crystal	space group	system	functional	remark	result	experiment
AlN₄Sc₂Y	R3̄m	-	DFT-PBEsol	-	elastic constant C44 135.7 GPa; Poisson's ratio (Hill average) 0.233; longitudinal speed of sound in a polycrystal 8.901 km/s; transverse speed of sound in a polycrystal 5.255 km/s; elastic Debye temperature 774.0 K	-
Al₄Cu₃Ni	Pmmm	+3.6% strain applied along the [100] axis	PET-OMat-S (machine-learned potential)	-	energy relative to the unstrained cell 1.007 meV/atom; uniaxial stress, positive in tension 0.673 GPa	-
ordered K₀.₅Na₀.₅GaTe₂	I422	+1% strain applied along the [110] axis	DFT-PBEsol	-	lowest optical phonon at the zone centre (negative if imaginary) 48.89 cm⁻¹	-
ordered SnS₀.₅Se₁.₅	P2/m	biaxially strained by +3.6% in the (001) plane	PBE+D3(BJ)	-	longest distance from Se to its first shell of neighbours 2.761 Å; strain normal to the (001) plane -4.613 %	-
InAlN2	P3m1	-1% uniaxial strain along [0001]	DFT-PBE	without LO-TO splitting	highest zone-center phonon 700 cm-1	-
NbPSe	Immm	-	DFT-PBEsol	-	volume 17 Å³/atom	volume 17.15 Å³/atom (diffraction)
Si	-	-	LAK	without LO-TO splitting	highest zone-center phonon 521 cm-1	highest zone-centre phonon 520 cm⁻¹ (diamond cubic, single crystal, micro-Raman)
Sb	Pm3̄m	under an applied pressure of 1 GPa	DFT-PBE	-	volume 29 Å³/atom	Sb (Pm-3m) at ambient pressure: volume 31.55 Å³/atom (diffraction)
GaS	-	atomically thin sheet	PET-OMat-S+D3(BJ) (machine-learned potential)	without LO-TO splitting	highest zone-center phonon 354 cm-1	-
ordered Si₂.₅Ge₀.₅N₄	Cc	+2% equibiaxial strain in (001), other strain components zero	DFT-PBEsol	-	electron effective mass 0.46 m_e	-
HfN₅V₂Zr₂	R3̄m	-	DFT-PBE	doubtful: it includes the strain energy of another functional's geometry	formation energy -1.5 eV/atom	-
ordered Zr₀.₅Hf₀.₅O₂	P4̄m2	-	DFT-PBEsol	-	electron effective mass 0.80 m_e	-